DFT results

## monoclinic GeSiN2O in Cc
DFT (PBE) results
volume: 13.2 Å³ per atom

## Fe2WMoO8 in P2, -0.8% biaxial strain in the (010) plane
DFT (PBE) results
volume: 11.0 Å³ per atom

## Mo2SeTe3 in P3m1, -1% biaxial strain in the (0001) plane
rev-vdW-DF2 results
volume: 23.9 Å³ per atom

## hexagonal Sr2Pd5Cd5 in P-6m2
DFT (PBE) results
volume: 22.1 Å³ per atom

## monoclinic PtPdNi2Si4 in Pm, -1% equibiaxial strain in (001)
DFT (PBE) results
volume: 13.7 Å³ per atom

## tetragonal Ba2BiTaO6 in P4/mmm, at a pressure of 7.5 GPa
DFT (PBEsol) results
volume: 14.9 Å³ per atom

## tetragonal YInN2 in P4/nmm, +1.5% equibiaxial strain in (001)
r2SCAN meta-GGA results
volume: 14.0 Å³ per atom

## NaBiS2 in R-3m, +1.5% biaxial strain in the (0001) plane
DFT-LDA results
volume: 23.3 Å³ per atom

## cubic BaPbTi2O6 in Fm-3m
DFT (PBEsol) results
volume: 12.4 Å³ per atom

## monoclinic Ta3NbN4O4 in Cm
vdW-DF-C09 results
volume: 13.5 Å³ per atom

## cubic K2TeCl6
r2SCAN meta-GGA results
volume: 29.0 Å³ per atom
experimental value: volume = 28.96 Å³/atom (diffraction)

## rhombohedral AuScF4 in R-3m
DFT (PBE) results
volume: 14.0 Å³ per atom

## Ba2AgSb in Fm-3m, -1.5% biaxial strain in the (001) plane
DFT (PBEsol) results
volume: 33.9 Å³ per atom

## monoclinic Cd4S3Te in Cm, at a pressure of 4 GPa
Stillinger-Weber (force field) results
volume: 25.3 Å³ per atom

## tetragonal Si5C3Ge2 in I-4m2, uniaxially strained by +2.4% along [001]
DFT (PBEsol) results
volume: 13.8 Å³ per atom

## trigonal InGaAlSb3 in P3m1
SevenNet-0 (machine-learned potential) results
volume: 32.2 Å³ per atom

## GeSi5C6 in P31m, -0.5% biaxial strain in the (10-10) plane
PET-OMat-S (machine-learned potential) results
volume: 10.7 Å³ per atom

## tetragonal Ba2AsNbO6 in P4/mmm
MACE-MPA-0 (machine-learned potential) results
volume: 14.7 Å³ per atom

## orthorhombic Cd4S3Se in Amm2, uniaxially strained by +1.5% along [010]
PET-OMat-S (machine-learned potential) results
volume: 27.2 Å³ per atom

## tetragonal WNbGe2Si2 in P4mm
SCAN results
volume: 14.7 Å³ per atom

## hexagonal GaN in P63/mmc
MACE-MPA-0 (machine-learned potential) results
volume: 9.7 Å³ per atom
experimental value: GaN (P63mc): volume = 11.52 Å³/atom (diffraction)

## CsCl-type PbSe
GFN1-xTB (tight binding) results
volume: 22.6 Å³ per atom
experimental value: PbSe (Fm-3m): volume = 28.45 Å³/atom (120 K, diffraction)

## orthorhombic LiLaPbP2 in Pmmm, uniaxially strained by +0.75% along [100]
DFT (PBE) results
volume: 22.3 Å³ per atom

## hexagonal CoSe in P63/mmc
MACE-MPA-0 (machine-learned potential) results
volume: 15.0 Å³ per atom
experimental value: volume = 15.12 Å³/atom (diffraction)

## α-FeSO4 in Cmcm, -2.4% uniaxial strain along [100]
DFT (PBE) results
volume: 12.1 Å³ per atom
experimental value: unstrained FeSO4 (Pnma): volume = 11.81 Å³/atom (293 K, diffraction)

## orthorhombic PbSiC2 in Pmm2, at a pressure of 2 GPa
rev-vdW-DF2 results
volume: 15.2 Å³ per atom

## cubic perovskite PbMoO3
SevenNet-l3i5 (machine-learned potential) results
volume: 13.8 Å³ per atom

## trigonal W3MoB8 in P3m1, uniaxially strained by -1.6% along [0001]
MACE-MPA-0 (machine-learned potential) results
volume: 9.2 Å³ per atom

## monoclinic Os4Hg3Si3 in C2/m
DFT (PBEsol) results
volume: 17.0 Å³ per atom

## rhombohedral Sn3MgO4 in R3m
DFT-LDA results
volume: 16.4 Å³ per atom

## tetragonal Ti2BiAlO6 in P4/mmm
MACE-MPA-0 (machine-learned potential) results
volume: 12.4 Å³ per atom

## RbGd2Ag3Te5 in Cmcm
PBE+U results
volume: 31.7 Å³ per atom
experimental value: volume = 30.57 Å³/atom (293 K, diffraction)